First-principles data

A Ga substitutional on Li (GaLi) in ferroelectric lithium tantalate (1 in 8) was studied in PBEsol, where its substitution energy equals 4.33 eV. Within HSEsol, FeCoPt(110) surface in I4mm (5.7 Å film) (remark: doubtful: the cells may be in different spin or electronic states, so their differences needn't come from the stated change) is found to have a work function of 4.91 eV. Within r²SCAN, beta-lead dioxide(100) surface in P4<sub>2</sub>/mnm (5.0 Å film) is found to have a mean distance to the nearest neighbour of 2.129 Å, a distance between the film's outermost nuclei of 4.628 Å and a shortest distance between two atoms of 2.124 Å. Within r²SCAN, AuNi<sub>3</sub>Sn<sub>3</sub> in Cm is found to have a density of states within about 0.2 eV of the Fermi level of 0.440 states/eV per atom. Within PBEsol, NaRuBi<sub>2</sub>O<sub>6</sub>(001) surface in P2<sub>1</sub>/c (4.0 Å film) (remark: not the ground state) is found to have a surface energy of 0.83 J/m². Within LDA, Sn<sub>4</sub>RuP<sub>4</sub> in P1 (remark: doubtful: it includes the strain energy of another functional's geometry) is found to have a formation energy of -0.15 eV per atom. An Al substitutional on Si (AlSi) in cadmium silicon arsenide in P-4m2 (1 in 8) was studied in PBEsol, where its substitution energy equals -0.82 eV. Br substituting for Te in Y5Te in P4/mmm (1 in 4) was studied in OFR2, where its density of states within about 0.4 eV of the Fermi level equals 1.341 states/eV per atom. Within HSE06, AlB2-type manganese diboride is found to have a density of states within about 0.4 eV of the Fermi level of 0.078 states/eV per atom and a largest spin moment on one atom of 3.616 μB. In the lab, it shows an ordered moment of 2.6 μB (powder, for Mn, neutron diffraction). Within HSE06, a Hf substitutional on Zr (HfZr) in ZrNi<sub>4</sub>P<sub>2</sub> in P4<sub>2</sub>/mnm (1 in 4) is found to have a substitution energy of 0.32 eV. AgCu<sub>7</sub>(110) surface in P4/mmm (3.7 Å film) was studied in r²SCAN+D3(BJ), where its work function equals 4.64 eV. strontium hexafluorogermanate in R-3m was studied in r²SCAN, where its volume equals 12.4 Å³ per atom. Neutral antisite Zn on the Au sublattice (ZnAu) (4-fold site) in La<sub>2</sub>RhAu<sub>3</sub>Zn<sub>4</sub> in P-4m2 (30-atom cell) was studied in BEEF-vdW, where its density of states within about 0.4 eV of the Fermi level equals 0.634 states/eV per atom. FeIr<sub>3</sub>AgRh<sub>11</sub> in P4/mmm was studied in BEEF-vdW, where its density of states within about 0.4 eV of the Fermi level equals 1.266 states/eV per atom, its spin polarisation near the Fermi level equals -1.58 % and its largest spin moment on one atom equals 3.069 μB. Rh2Cu in P-3m1 was studied in r²SCAN+D3(BJ), where its density of states within about 0.4 eV of the Fermi level equals 1.133 states/eV per atom. Ba<sub>4</sub>Pd<sub>2</sub>TeS in Imma was studied in PBEsol, where its volume equals 35.4 Å³ per atom. Ca<sub>3</sub>Y<sub>3</sub>As<sub>2</sub>PS<sub>3</sub> in Cm was studied in HSE06, where its volume equals 23.9 Å³ per atom. A S substitutional on O (SO) in Cs<sub>3</sub>TeO<sub>4</sub>F in P-43m (1 in 16) was studied in HSE06, where its calculated widest gap near the Fermi level equals 4.410 eV and its calculated gap between filled and empty levels equals 4.410 eV. Within PBEsol, Cu4MnSi2S7 in P1 is found to have a largest spin moment on one atom of 4.014 μB. Within GAM, a neutral vacant S site (site 3 of 6) in NaYP2S6 in P-1, triclinic (40-atom supercell) is found to have a calculated widest gap near the Fermi level of 2.579 eV and a calculated gap between filled and empty levels of 2.579 eV. Within HSE06, Sc13Cu12BO26 in R-3 is found to have a calculated widest gap near the Fermi level of 3.469 eV and a calculated gap between filled and empty levels of 0.000 eV. A neutral Sr vacancy defect (VSr) in Sr<sub>2</sub>LuWO<sub>6</sub> in C2/m (30-atom cell) was studied in r²SCAN, where its density of states within about 0.4 eV of the Fermi level equals 0.257 states/eV per atom. Within SG4, a Ta substitutional on Nb (TaNb) (site 2 of 2) in Nb<sub>3</sub>SnS<sub>6</sub> in P6<sub>3</sub>22 (1 in 12) is found to have a density of states within about 0.4 eV of the Fermi level of 0.334 states/eV per atom. Within PBEsol, Ir<sub>8</sub>Mg<sub>5</sub>CdSi<sub>2</sub> in Amm2 is found to have a volume of 14.2 Å³ per atom.